According to PBEsol, C14 TaCo₂ ((0001)-plane biaxial strain: +0.5%) has a density of states N(E) averaged over approximately EF ± 0.4 eV of 1.438 states/eV per atom, an energy relative to the unstrained structure of 0.998 meV/atom and an average of the two in-plane principal stresses (tension taken as positive) of 2.591 GPa.
According to PET-MAD-S 1.6 (machine-learned potential), Sc₂W in #139 has a formation enthalpy of 0.3 eV/atom.
At the HSE06 level, TiIrCuAl₅ in #156 (remark: doubtful: it includes the strain energy of another functional's geometry) shows a formation enthalpy of -0.5 eV/atom.
At the r2SCAN level, body-centered cubic silver orthophosphate (-0.8% axial strain in the [001] direction) shows a volume of 14 Å^3/atom. In experiments on unstrained Ag3PO4 (P-43n), the volume is 13.68 Å³/atom (diffraction).
According to SevenNet-0 (machine-learned potential), Zn₇S₃Te₄ in #160 has a softest optical mode frequency at q = 0 (negative if unstable) of 18.89 1/cm.
According to r²SCAN+rVV10, HfMoS₃Te in #156 has a volumetric mass density of 6.377 g/cm³, a mean nearest-neighbor separation of 2.535 Å, a lattice constant a of 3.513 Å, a unit-cell parameter c of 12.14 Å and a mean Mo-site bond distance (CN = 6) of 2.467 Å.
At the MS-B86bl level, In₄Ga₂Se₅S in #156 (pressure: 8 GPa) (remark: doubtful) shows an electron effective mass of 0.36 mₑ.
At the r2SCAN level, Co21Ga2B6 in Fm-3m (at 8 GPa) shows a net spin moment of 0.9 μ_B/atom.
According to r2SCAN, Zr₅Cu₃ in #123 ((001)-plane biaxial strain: +1.5%) has an out-of-plane strain ε⊥ for the (001) orientation of -1.841 %.
According to LDA, Ba₆ZrO₈ in #225 has a volume of 20 Å^3/atom.
According to PBEsol, CoCu in #51 (pressure: 20 GPa) has a volume of 10 Å^3/atom.
According to MACE-MPA-0 (machine-learned potential), V5CN4 in R-3m has a softest optical mode frequency at q = 0 (negative if unstable) of 35.39 1/cm.
At the r²SCANh level, Ba₂CuAg₃O₄ in #12 shows a calculated Eg (direct) of 2.783 eV.
According to HSE06, AuCuF6 in R-3 (remark: doubtful) has a calculated Eg (direct) of 0.632 eV.
According to PBE0, SnNb2O6 in C2/c (+3% biaxial strain in the (001) plane) has a calculated Eg (direct) of 3.476 eV.
According to vdW-DF-cx, Li₂ZnSi in #216 (remark: without LO-TO splitting) has a highest phonon wavenumber at q = 0 (without LO–TO splitting) of 405 1/cm.